When Be$_{15}$MgSi$_{16}$As$_{16}$P$_{16}$ (space group #1) is calculated with r²SCANh, the net spin moment is 0.00 μB per atom.

We ran r2SCAN on Y$_{6}$Se$_{5}$S (space group #12) and found that its bulk elastic modulus is 80 GPa.

When Cu$_{2}$B$_{2}$SeS$_{3}$ (space group #5) is calculated with r²SCAN+rVV10, the shear modulus of elasticity is 65 GPa and the Young's modulus is 164 GPa.

We ran r2SCAN on eta-Mn$_{3}$N$_{2}$ (space group #139) and found that its elongation of the Wulff shape is 1.21, its flatness of the equilibrium crystal habit is 1 and its weighted surface energy of the Wulff shape is 1.067 J m⁻².

When chromium incorporated on the aluminum sublattice ($\mathrm{Cr_{Al}}$) in monoclinic Al$_{2}$Y$_{4}$O$_{9}$ is calculated with the study of a defect (r²SCAN, against HSE06's band edges), the defect formation energy E$_{f}$ (E$_{F}$ at midgap, most favorable chemical potentials) is 0.95 eV.

When a SnBa$_{2}$Te$_{3}$(2 0 $\bar{1}$) slab (space group #15) is calculated with r²SCAN+rVV10, the specific surface energy is 0.33 J m⁻².

When a TlPd$_{7}$Ge$_{2}$(1 0 0) slab (space group #12) (sites: 2) is calculated with the study of adsorption in the RPA (on RPBE's orbitals and structures), the RPA energy of H at the top site relative to its most stable non-top site is 0.28 eV and the RPA energy of atop CO relative to its most stable non-atop site is 0.07 eV.

When tetragonal HfSrO$_{3}$ (space group #140) is calculated with r2SCAN, the net spin moment is 0.00 μB per atom.

Experiment gives SnCaO3 (Pnma) an ionisation energy of 8.207 eV (film, 17 nm, in situ UPS). We ran DD-RSH-CAM, as a correction to r²SCAN on an ilmenite-type SnCaO$_{3}$(01$\bar{1}$2) slab and found that its E$_{vac}$ − E$_{VBM}$ (DD-RSH-CAM) is 7.88 eV and its EA (DD-RSH-CAM) is 1.49 eV.

When SrN$_{6}$ (space group #11) is calculated with r²SCAN+rVV10, the net spin moment is 0.00 μB per atom.

When inverse spinel Ga$_{2}$MgO$_{4}$ (space group #74) is calculated with r2SCAN, the shear modulus of elasticity is 101 GPa and the Young's modulus is 259 GPa.

We ran r2SCAN on Zr$_{2}$HfN$_{2}$ (space group #12) and found that its cell volume per atom is 14.4 A^3/atom.